Computed values

Task: estimate the optB88-vdW result for SnGeBi2Te5 [No. 8] (remark: doubtful: it includes the strain energy of another functional's geometry).
Answer: formation energy from the elements -0.13 eV atom⁻¹

Q: What does SevenNet-l3i5 (machine-learned potential) give for PbSn4Se5 [No. 139]?
A: The cell volume per atom is 28.3 A^3/atom.

Q: What does DFT (r2SCAN) give for Fe2NiAs2O8 [P21/c]?
A: The calculated k-mesh bandgap (can be wider than the actual bandgap, values under 0.1 eV given as 0) is 0.47 eV.

Task: estimate the DFT (PBEsol) result for a two-dimensional (2D) nanosheet of BiAsN2F2.
Answer: ionization potential 6.01 eV

Task: estimate the DFT (PBEsol) result for KH2PO3S [No. 8] (ε_biax = +1% in the (010) plane) (remark: doubtful).
Answer: hole effective mass (harmonic mean over directions) 8.239 m_0

Q: What does DFT (PBE) give for alpha-LiFeO2-type lithium indium oxide (+2.4% equibiaxial strain in (001), other strain components zero)?
A: The static εr is 37.0.

Q: What does PET-OMAD-S (machine-learned potential) give for ordered Mg0.5Zn0.5O [No. 31] (ε_biax = +2% in the (001) plane)?
A: The cell volume per atom is 12.0 A^3/atom.

Task: estimate the DFT (r2SCAN) result for thortveitite-type In2Ge2O7 [C2/m].
Answer: cell volume per atom 13.0 A^3/atom
In the lab, it shows a volume of 12.54 Å³/atom (diffraction).

Q: What does DFT (PBEsol) give for Ag2AlGaSe4 [No. 82]?
A: The conduction-band effective mass is 0.08 m_0.

Q: What does DFT (PBEsol) give for manganese telluride [No. 194] (ε_biax = -1% in the (0001) plane)?
A: The cell volume per atom is 20.9 A^3/atom.
When unstrained MnTe (Fm-3m) is measured, the volume is 26.73 Å³/atom (diffraction).

Q: What does DFT (LDA) give for PbAlS2F [P4/mmm] (+2.25% shear strain between [001] and [100]) (remark: doubtful: the gap is so narrow that the bands may be crossed or inverted)?
A: The calculated lowest direct bandgap is 0.718 eV.

Task: estimate the DFT (PBE) result for Lu3Mn6Sb2 [No. 229].
Answer: magnetic moment 1.58 μB per atom